Computed values

Ni₂CuSn (space group No. 123) was studied in DFT-PBEsol, where its theoretical E_gap equals 0.0 eV. Within DFT-r2SCAN, ordered Zn₀.₅Hg₀.₅GeO₃ (space group No. 146) is found to have a directional harmonic mean hole mass ⟨1/m_h*⟩⁻¹ of 1.520 m_e. ordered Ba₀.₅Ca₀.₅Mo₂O₄ (space group No. 38) (uniaxially strained by +3.6% along [001]) was studied in HISS+SOC, where its electronic density of states near the Fermi level (within about 0.4 eV) equals 0.195 states/eV per atom. Within DFT-PBEsol, barium aluminate (space group No. 40) is found to have a mean atomic volume of 15 Å^3/atom. In experiments on BaAl2O4 (P6322), the volume is 14.82 Å³/atom (diffraction). NaTaN₂ (space group No. 122) was studied in DFT-PBEsol (remark: doubtful), where its directional harmonic mean hole mass ⟨1/m_h*⟩⁻¹ equals 1.323 m_e. MnSeF (space group No. 156) ([11-20]–[1-100] shear strain: +2.25%) was studied in DFT-r2SCAN, where its net magnetization equals 1.3 Bohr magnetons per atom. Within DFT-PBEsol, Rb₂InBiBr₄Cl₂ (space group No. 1) is found to have a CBM effective mass of 0.28 m_e. Within DD-RSH-CAM, ZrSnPtS₆ (space group No. 156) is found to have a theoretical E_gap of 1.4 eV. Within MS1, AgAu₂Cu₅ (space group No. 65) is found to have a mean atomic volume of 13 Å^3/atom. Within DFT-HSE06, Ti5Si (space group Cmmm) is found to have a mean atomic volume of 16 Å^3/atom. Within SCAN, Ta₂Ir (space group No. 140) (remark: doubtful: it includes the strain energy of another functional's geometry) is found to have an E_form of -0.6 eV atom⁻¹. Within DFT-r2SCAN, Si₂CGe (space group No. 115) (uniaxially strained by -1% along [100]) is found to have a mean atomic volume of 15 Å^3/atom.